Simulation summary

## AgBr₂K (P4/mmm)
r2SCAN results
formation energy per atom: -1.12 eV/atom

## BiO (P3̄m1)
r2SCAN+rVV10 results
formation energy per atom: -1.01 eV/atom
experiment: BiO (phase not stated): formation enthalpy -208.6 kJ/mol (298 K)

## MoO3 (Cm)
r2SCAN+D4 results
formation energy per atom: -1.99 eV/atom
experiment: MoO3 (Pnma): formation enthalpy -180 kcal/mol

## CGa₇Nb₂ (R3̄m)
r2SCAN results
formation energy per atom: -0.15 eV/atom

## Al₅CuMo₂ (P4̄m2)
r2SCAN results
formation energy per atom: -0.36 eV/atom

## SrIn2 (P63/mmc)
r2SCAN results
formation energy per atom: -0.62 eV/atom

## Ge₂NiSr (Cmcm)
r2SCAN+rVV10 results
formation energy per atom: -0.57 eV/atom

## Cu₄MgP₂ (R3̄m)
r2SCAN results
formation energy per atom: -0.21 eV/atom

## Br₂Na₅S₄Sb (Amm2)
PBEsol results
formation energy per atom: -1.01 eV/atom

## Tl₃MoO₄(HTeO₃)·2H₂O (P1̄)
r2SCAN+rVV10 results
formation energy per atom: -1.24 eV/atom

## beta-Na2S2 (P63/mmc)
r2SCAN results
formation energy per atom: -1.01 eV/atom
experiment: formation enthalpy -398 kJ/mol, or -1.03 eV/atom (powder, 298.15 K, experimental value quoted from the National Bureau of Standards tables)

## In₂P₄Sr₃ (Pnnm)
r2SCAN+rVV10 results
formation energy per atom: -1.03 eV/atom

## CdHg₄Mg₆ (Ibam)
r2SCAN results
formation energy per atom: -0.17 eV/atom

## MoP₂Tc (P6̄m2)
r2SCAN results
formation energy per atom: -0.63 eV/atom

## Be₃CuScTi (R3m)
r2SCAN results
formation energy per atom: -0.14 eV/atom

## HgMgP₂Sr (P2₁/m)
r2SCAN results
formation energy per atom: -0.82 eV/atom

## O₂PbSr (P2₁/m)
rev-vdW-DF2 results
formation energy per atom: -2.04 eV/atom

## FLuO₃Se (P2₁/m)
r2SCAN+rVV10 results
formation energy per atom: -2.57 eV/atom

## BCs₃Sb₂ (P2₁/c)
r2SCAN+rVV10 results
formation energy per atom: -0.35 eV/atom

## AgAlS2 (R-3m)
r2SCAN+rVV10 results
formation energy per atom: -0.85 eV/atom

## Ca3AlSb3 (Pnma)
r2SCAN+rVV10 results
formation energy per atom: -1.02 eV/atom

## AlN₄SbZn₂ (I4̄)
r2SCAN results
formation energy per atom: -0.41 eV/atom

## Bi₂Pd (I4/mcm)
r2SCAN+rVV10 results
formation energy per atom: -0.16 eV/atom

## CClO₂Rb (C2/m)
HSE06 results
formation energy per atom: -1.59 eV/atom

## B₂Rh₃Sc (P6̄2m), without spin polarization
r2SCAN results
formation energy per atom: -0.71 eV/atom

## Ge2TeSe (R-3m)
r2SCAN+rVV10 results
formation energy per atom: -0.13 eV/atom

## CsCu₂S₂ (I4/mmm)
r2SCAN results
formation energy per atom: -0.70 eV/atom

## SrCdSnSe4 (Ama2)
r2SCAN+rVV10 results
formation energy per atom: -1.08 eV/atom

## CuZr (Pm3̄m)
PBE results
formation energy per atom: -0.12 eV/atom

## BrCl₄Cs (P1̄)
r2SCAN+rVV10 results
formation energy per atom: -0.95 eV/atom

## BiCl (C2/m)
r2SCAN+rVV10 results
formation energy per atom: -0.78 eV/atom
experiment: BiCl (phase not stated): formation enthalpy -131 kJ/mol (298 K)

## AuNbTi₂ (P4₂/mmc)
LDA results
formation energy per atom: -0.35 eV/atom